Computed values

monoclinic ordered Ge₀.₇₅Sn₀.₂₅O₂ [P2/m]
functional: r2SCAN
calculated density: 6.417 g/cc
⟨dNN⟩: 1.905 angstrom
a-axis lattice constant: 4.488 angstrom
b-axis lattice constant: 2.966 angstrom
c-axis length: 9.033 angstrom
conventional unit cell angle β: 90.35 degrees

Mo2SSe3 [P-3m1]
functional: GFN1-xTB (tight binding)
remark: doubtful: it relaxed to a cell whose proportions differ from the given one's by over 8%
elastic constant C33: 72.30 GPa
elastic constant C44: 5.46 GPa
Hill-averaged Poisson ratio: 0.297

VFe4 [Fmmm]
functional: LDA
calculated E_gap: 0.00 eV

monoclinic Au₃Pd₃Sn₂ intermetallic [Pm]
functional: PBEsol
remark: doubtful: it includes the strain energy of another functional's geometry
ΔEf: -0.30 eV per atom

trigonal TlGaSSe [P3m1]
functional: GW (G0W0@PBE)
remark: doubtful: the step to a band edge, which was taken from another method's bands, may not hold here
calculated E_gap: 0.37 eV

Li4BiNi3O8 [R-3m]
functional: r2SCAN
maximum atom-resolved spin moment: 1.460 μ_B

fluorite-type MgF₂
functional: CHGNet 0.3.0 (machine-learned potential)
volume per atom: 10.4 A^3/atom
experimental value: MgF2 (P42/mnm): volume 10.87 Å³/atom (diffraction)

monoclinic YLuSi₂O₇ [C2]
functional: PBEsol
harmonic mean of the directional hole effective masses: 2.529 m₀
Voigt–Reuss–Hill shear modulus: 63.55 GPa
Hill-averaged Young's modulus: 167.2 GPa

InSe, sheet
functional: PBE+D4
remark: without LO-TO splitting
maximum zone-center phonon frequency (no LO-TO splitting): 225 cm⁻¹

L12 TaCo₃ [Pm3̄m]
functional: PBEsol
volume per atom: 11.5 A^3/atom
experimental value: volume 12.36 Å³/atom (diffraction)

Sn4GeSi7 [Cm]
functional: SevenNet-0 (machine-learned potential)
volume per atom: 24.9 A^3/atom

trigonal ordered ZnS₀.₈₇₅Se₀.₁₂₅ [P3m1], uniaxially strained by +2% along [0001]
functional: PBE
calculated E_gap: 1.68 eV